Calculated properties

According to rMS-RPBEl, ZnHgCdTe₃ (No. 8) has a computed smallest valence-to-conduction band gap at the same k-point of 0.384 eV.
According to HSE, ZnCs₂Cl₄ (No. 139) has a computed smallest valence-to-conduction band gap at the same k-point of 5.024 eV, a Voigt–Reuss–Hill shear modulus of 7.46 GPa, an E_VRH of 19.32 GPa, an elastic tensor component C11 of 27.03 GPa, an elastic tensor component C12 of 7.77 GPa and an elastic tensor component C13 of 10.68 GPa.
At the evGW0@PBEsol level, orthorhombic YLaO₃ (No. 62) (-1.2% biaxial strain parallel to (001)) shows a computed smallest valence-to-conduction band gap at the same k-point of 8.127 eV.
According to TASK, orthorhombic CsPbBr3 (Pnma) (-0.8% uniaxial strain along [010]) has a computed smallest valence-to-conduction band gap at the same k-point of 4.555 eV.
According to HSE, zinc-blende BeO has a computed smallest valence-to-conduction band gap at the same k-point of 9.544 eV. In experiments on BeO (P63mc), the band gap is 10.6 eV.
According to LDA, Mg2CdZn2S5 (I-4m2) (-1.5% biaxial strain in the (001) plane) has a computed smallest valence-to-conduction band gap at the same k-point of 2.001 eV.
According to HSE, Al₂Se₅ (No. 87) (uniaxial strain ∥ [100]: -2%) has a computed smallest valence-to-conduction band gap at the same k-point of 2.499 eV.
According to PBEsol+D3(BJ), Ga₃P₂As (No. 156) (-1.5% biaxial strain parallel to (0001)) has a computed smallest valence-to-conduction band gap at the same k-point of 1.358 eV.
At the EV93 level, wurtzite GaN (No. 186) (uniaxial strain ∥ [11̄00]: -2.4%) shows a computed smallest valence-to-conduction band gap at the same k-point of 2.155 eV. Measurements on unstrained GaN (wurtzite, P63mc) find a band gap of 3.4 eV (at Γ).
According to HSE, SnSi₂Ge₃ (No. 156) (remark: doubtful) has a computed smallest valence-to-conduction band gap at the same k-point of 0.299 eV.
According to CAM-B3LYP+SOC, MgHg2ZnTe4 (R3m) has a computed smallest valence-to-conduction band gap at the same k-point of 2.570 eV.
At the HSE level, Na2PbCdCl6 (R3) (+1.5% uniaxial strain along [1-100]) shows a computed smallest valence-to-conduction band gap at the same k-point of 4.800 eV.
According to r²SCAN, InGa5Sb4As2 (P1) (remark: doubtful: the gap is so narrow that the bands may be crossed or inverted) has a computed smallest valence-to-conduction band gap at the same k-point of 0.106 eV.
At the DD-r2SCANH level, BiZn₃I₃ (No. 6) (lattice parameters set to Zn₃SbI₃ values) shows a computed smallest valence-to-conduction band gap at the same k-point of 1.527 eV.
According to HSE, wurtzite CdTe (No. 186) (+1.5% biaxial strain parallel to (112̄0)) has a computed smallest valence-to-conduction band gap at the same k-point of 1.403 eV. Measurements on CdTe (P63mc) find a band gap of 1.47 eV (film, UV-Vis absorption).
At the B1WC level, Zn₂MgSrF₈ (No. 65) shows a computed smallest valence-to-conduction band gap at the same k-point of 6.830 eV.
According to r2SCAN0, BiAlCdTe (No. 160) has a computed smallest valence-to-conduction band gap at the same k-point of 1.357 eV.
According to RS-DDH, InS (No. 58) (+1% biaxial strain parallel to (100)) has a computed smallest valence-to-conduction band gap at the same k-point of 2.387 eV. Experimentally, unstrained InS (orthorhombic, Pnnm) has a smallest direct gap of 2.58 eV (single crystal, 10 K, optical absorption).
According to GGA-PBEsol, CaMgTe2 (R-3m) (-3.6% biaxial strain in the (0001) plane, other dimensions held) has a computed smallest valence-to-conduction band gap at the same k-point of 2.395 eV.
According to HSE, Zn₃Mg₂Te₅ (No. 119) (uniaxial strain ∥ [110]: +0.75%) has a computed smallest valence-to-conduction band gap at the same k-point of 2.450 eV.
At the revM11 level, In3GaN2As2 (Cm) (+1% biaxial strain in the (010) plane, other dimensions held) shows a computed smallest valence-to-conduction band gap at the same k-point of 4.040 eV.
According to LDA, Al₂CuAgSe₄ (No. 82) (under an applied pressure of 4 GPa) has a computed smallest valence-to-conduction band gap at the same k-point of 1.191 eV.
At the TASK level, akimotoite (MgSiO₃) (uniaxial strain ∥ [11̄00]: +1.5%) shows a computed smallest valence-to-conduction band gap at the same k-point of 8.727 eV. As measured, unstrained MgSiO3 (enstatite, Pbca) has a band gap of 8.8 eV (300 K, normal-incidence specular reflectance).
At the HSE level, Mg₂CaP₂ (No. 164) shows a computed smallest valence-to-conduction band gap at the same k-point of 3.216 eV.